First-principles data

Ge3SiO8 (P3221) / r²SCAN0 / formation enthalpy: -2.12 eV atom⁻¹
tetragonal CoFe4 (I4/m) / DFT-r2SCAN / formation enthalpy: -0.10 eV atom⁻¹
monoclinic Cd7Mg16PbTe8Se16 (Pm) / HSEsol / formation enthalpy: -1.06 eV atom⁻¹
ScRh3B (Pm-3m), (221) surface / DFT-r2SCAN / work function Φ: 4.42 eV
cubic CuRuHf4(331) (F-43m) / DFT-r2SCAN / γ_surf: 2.10 J m⁻²
monoclinic Sr3Li4Si2N6 (C2/m) / DFT-HSE06 / theoretical direct band gap: 3.24 eV / theoretical band gap with SOC: 3.22 eV
anhydrite (calcium sulfate) (Cmcm) / DFT-HSE06 / theoretical direct band gap: 8.60 eV
tetragonal Ga3Mn2 (I4/mmm) / DFT-r2SCAN / maximum on-site magnetic moment: 3.29 μ_B / J_s: 0.00 T / Fermi-level spin polarization magnitude: 0.00 % / FM stabilisation energy against the most favourable competing order: -35 meV per magnetic atom
ZrMo2O8 (P-3m1) / rev-vdW-DF2 / theoretical density: 3.77 g/cm³ / energy above the convex hull of competing phases: 14 meV atom⁻¹; vs expt.: ZrMo2O8 (phase not stated): density = 3.9 g/cm³
orthorhombic SnNa3F7 (Imma) / r²SCAN+rVV10 / bulk modulus K: 25 GPa
orthorhombic Pr2GeAs(010) (Cmcm) / DFT-r2SCAN / γ_surf: 0.78 J m⁻²
triclinic V4ZnCu3O14(01-1) (P1) / r²SCAN+U / H adsorption energy at an anion site: -1.04 eV
triclinic Al4W11(211) (P-1) / DFT-r2SCAN / work function Φ: 4.93 eV
hexagonal Ag5Sr (P6/mmm), compare: elements / DFT-PBEsol / GGA-PBEsol atomic volume: 20.86 Å³ per atom / PBEsol formation enthalpy ΔH_f at 0 K: -0.181 eV atom⁻¹; vs expt.: volume = 21.29 Å³/atom (diffraction)
orthorhombic Sn2ZnO5 (Cmcm), Rh_{Sn} / r²SCAN, against HSE06's band edges / donor ionisation energy (E_C − E_D): 1.65 eV / defect acceptor level above the valence band edge: 2.15 eV / distance of the deepest charge transition level from the closer band edge: 1.09 eV
hexagonal Ti3SiN2(10-10) (P6_3/mmc) / DFT-PBEsol / γ_surf: 1.76 J m⁻²